DFT results

[DFT-HSE06] WC-type WN, (10-10) in-plane biaxial strain of +2%: lowest ω_opt(Γ) (< 0 if imaginary) = 439.9 1/cm
[PET-MAD-S 1.6 (machine-learned potential)] Nb4GaC2P (space group P-6m2): formation energy from the elements = -0.78 eV atom⁻¹
[AM05] ZnSbP (space group #24): average volume per atom = 21.8 Å3/atom
[r²SCAN+D3(BJ)] LaCu2Zn2 intermetallic (space group #139), +3% biaxial strain in (110), no Poisson relaxation: calculated E_gap = 0.00 eV
[MACE-MPA-0 (machine-learned potential)] barium silver niobium sulfide (BaAg2NbS4) (space group #23) (remark: doubtful: it relaxed to a cell whose proportions differ from the given one's by over 8%): average volume per atom = 25.2 Å3/atom
[RS-DDH] Hg2Zn6S5Se3 (space group #156): calculated smallest direct gap = 0.931 eV
[DFT (LDA)] nickel silicide (NiSi) (space group #12): electronic density of states near the Fermi level (within about 0.2 eV) = 0.395 states/eV per atom, average Fermi velocity = 7.867 10⁵ m/s
[DFT-r2SCAN] Mg2Cd2STe3 (space group #25): direction-averaged hole mass mh (harmonic mean) = 0.577 m_0
[GAM] Ni3Sn4 (space group C2/m): electronic density of states near the Fermi level (within about 0.2 eV) = 0.434 states/eV per atom
[PET-OMat-S (machine-learned potential)] Ti2Cd (space group I4/mmm): average volume per atom = 18.5 Å3/atom; vs experiment: volume 18.36 Å³/atom (diffraction)
[DFT-HSE06] TaRh2 intermetallic (space group #2): average volume per atom = 14.9 Å3/atom
[DFT-PBEsol] Zr3SiSe (space group Cmcm), +0.8% biaxial strain in the (001) plane (remark: without LO-TO splitting): highest phonon wavenumber at q = 0 (without LO–TO splitting) = 355 1/cm
[r²SCAN+D3(BJ)] OsOCl2 (space group #71): average volume per atom = 18.4 Å3/atom
[DFT-r2SCAN] MgTe (space group F-43m), +2.4% uniaxial strain along [001], other dimensions held: E_strain = 3.137 meV atom⁻¹, uniaxial stress (tension positive) = 1.195 GPa
[DFT-PBEsol] KNaTeBr6 (space group #149) (remark: without LO-TO splitting): highest phonon wavenumber at q = 0 (without LO–TO splitting) = 198 1/cm
[DFT-r2SCAN] indium gallium nitride (InGa3N4) (space group #25), external pressure of 4 GPa: average volume per atom = 12.1 Å3/atom